## Pd4PtSe (space group C2/m, No. 12)
DFT (PBEsol) results
mean distance between the selenium site and the 12 closest atoms: 2.797 Å

## W2CrMn3 (space group R-3m, No. 166)
PET-OMat-S (machine-learned potential) results
ΔHf: -0.08 eV atom⁻¹

## Ti4InSiC2 (space group P-6m2)
r²SCAN+SOC results
density of states within about 0.2 eV of the Fermi energy: 0.391 states/eV per atom

## CdLa2MnO6 (space group R-3), on the lattice of MgLa2MnO6
B3LYP results
magnetic moment: 0.30 μ_B/atom

## rock-salt yttrium nitride (space group Fm-3m, No. 225)
MS2 results
calculated minimum vertical band gap: 0.809 eV
experiment: smallest direct gap 1.45 eV (powder, optical absorption edge)

## CoNi5O8 (space group F-43m, No. 216)
mBEEF results
density of states within about 0.4 eV of the Fermi energy: 0.785 states/eV per atom
spin polarisation near the Fermi level: 27.75 %
maximum site-projected spin moment: 2.369 μ_B

## CsNa2Bi (space group R3m, No. 160)
DFT (PBEsol) results
volume per atom: 43.6 Å³ per atom

## KBe2F5 (space group C2, No. 5)
rVV10 results
calculated energy gap: 6.92 eV